DFT results

NbP [I41md] (-1.5% axial strain in the [001] direction) was studied in PET-MAD-S 1.6 (machine-learned potential) (remark: without LO-TO splitting), where its highest Γ-point phonon frequency equals 362 cm-1. As measured, unstrained NbP (non-centrosymmetric body-centred tetragonal (NbAs type), I41md) has a highest zone-centre phonon of 389.2 cm⁻¹ (single crystal, 300 K, polarized micro-Raman). Within PBE, Pt2RuTiSi8 [Cmmm] (pressurized to 12 GPa) is found to have a DOS near E_F (about ±0.4 eV) of 0.333 states/eV per atom.